- In2GaN2As (Imm2): PET-OMAD-S+D3(BJ) (machine-learned potential) wavenumber of the lowest-lying optical phonon at the Brillouin zone centre (negative if imaginary) 82.26 cm^-1
- ZrVCu6 (Pmm2): MACE-MPA-0 (machine-learned potential) wavenumber of the lowest-lying optical phonon at the Brillouin zone centre (negative if imaginary) 102.9 cm^-1
- Pb2ZrTiO6 (P4mm), +1.2% isotropic strain within the (001) plane: DFT-PBEsol wavenumber of the lowest-lying optical phonon at the Brillouin zone centre (negative if imaginary) -98.33 cm^-1
- CsKSn2Cl6 (P4/mmm): SevenNet-l3i5 (machine-learned potential) wavenumber of the lowest-lying optical phonon at the Brillouin zone centre (negative if imaginary) -40.20 cm^-1
- Ni2Pt2GeSi3 (Pm): SevenNet-0 (machine-learned potential) wavenumber of the lowest-lying optical phonon at the Brillouin zone centre (negative if imaginary) 55.06 cm^-1
- NbAs (I41md): PET-OMAD-S+D3(BJ) (machine-learned potential) wavenumber of the lowest-lying optical phonon at the Brillouin zone centre (negative if imaginary) 146.4 cm^-1
- KInS2 (R-3m), -0.75% biaxial strain in the (0001) plane: DFT-PBEsol wavenumber of the lowest-lying optical phonon at the Brillouin zone centre (negative if imaginary) 97.93 cm^-1, relative permittivity ε_r (electronic contribution, averaged over directions) 5.606, directionally averaged long-wavelength refractive index 2.368, birefringence n_∥ − n_⊥ relative to the optic axis -0.343
- anatase HfO2 (I41/amd): DFT-PBE wavenumber of the lowest-lying optical phonon at the Brillouin zone centre (negative if imaginary) 113.3 cm^-1, relative permittivity ε_r (electronic contribution, averaged over directions) 4.080, directionally averaged long-wavelength refractive index 2.020, birefringence n_∥ − n_⊥ relative to the optic axis -0.023; vs measured: HfO2 (phase not stated): electronic permittivity 4 (refractive index squared), refractive index 1.95 (infrared)
- BiAsSe4 (Cm): PET-OMat-S (machine-learned potential) wavenumber of the lowest-lying optical phonon at the Brillouin zone centre (negative if imaginary) 31.49 cm^-1
- SnGe4SiN8 (R3m): DFT-PBEsol wavenumber of the lowest-lying optical phonon at the Brillouin zone centre (negative if imaginary) 149.0 cm^-1, relative permittivity ε_r (electronic contribution, averaged over directions) 6.931, directionally averaged long-wavelength refractive index 2.633
- CaCl2-type CaBr2 (Pnnm): r²SCAN+D4 wavenumber of the lowest-lying optical phonon at the Brillouin zone centre (negative if imaginary) 40.81 cm^-1, relative permittivity ε_r (electronic contribution, averaged over directions) 3.051, directionally averaged long-wavelength refractive index 1.747
- L12 Au3Ni: DFT-PBEsol wavenumber of the lowest-lying optical phonon at the Brillouin zone centre (negative if imaginary) 91.26 cm^-1
- WMoO6 (P4/mmm), at 3 GPa: PET-OMat-S (machine-learned potential) wavenumber of the lowest-lying optical phonon at the Brillouin zone centre (negative if imaginary) -297.3 cm^-1
- alpha-BiB3O6: DFT-PBE wavenumber of the lowest-lying optical phonon at the Brillouin zone centre (negative if imaginary) 109.6 cm^-1
- ZnBiS (Pnma): PET-OMat-S (machine-learned potential) wavenumber of the lowest-lying optical phonon at the Brillouin zone centre (negative if imaginary) -54.44 cm^-1
- TaVCo2 (P4/mmm): PET-OMat-S (machine-learned potential) wavenumber of the lowest-lying optical phonon at the Brillouin zone centre (negative if imaginary) 112.5 cm^-1
- Ca2NF (P-3m1): DFT-PBEsol wavenumber of the lowest-lying optical phonon at the Brillouin zone centre (negative if imaginary) -25.79 cm^-1
- Sc2InY2N5 (Immm): PET-MAD-S 1.6 (machine-learned potential) wavenumber of the lowest-lying optical phonon at the Brillouin zone centre (negative if imaginary) 92.23 cm^-1
- CuScO2 (R-3m), on the lattice of CuInO2: DFT-PBE wavenumber of the lowest-lying optical phonon at the Brillouin zone centre (negative if imaginary) 124.3 cm^-1
- hexagonal CsCdBr3: DFT-PBE wavenumber of the lowest-lying optical phonon at the Brillouin zone centre (negative if imaginary) 17.36 cm^-1, relative permittivity ε_r (electronic contribution, averaged over directions) 3.261, directionally averaged long-wavelength refractive index 1.806, birefringence n_∥ − n_⊥ relative to the optic axis 0.071; vs measured: refractive index 1.76 (at 1000 nm, quoted in a review table)
- AgCuCl2 (P3m1), -2.4% isotropic strain within the (0001) plane: GFN1-xTB (tight binding) wavenumber of the lowest-lying optical phonon at the Brillouin zone centre (negative if imaginary) 41.07 cm^-1
- ZrTaSi4 (F222): PET-OMat-S (machine-learned potential) wavenumber of the lowest-lying optical phonon at the Brillouin zone centre (negative if imaginary) 148.0 cm^-1
- Hg10SSe8Te (Cm): PET-MAD-S 1.6 (machine-learned potential) wavenumber of the lowest-lying optical phonon at the Brillouin zone centre (negative if imaginary) 15.62 cm^-1
- In2GaSb3 (P3m1): PET-OMAD-S (machine-learned potential) wavenumber of the lowest-lying optical phonon at the Brillouin zone centre (negative if imaginary) 33.73 cm^-1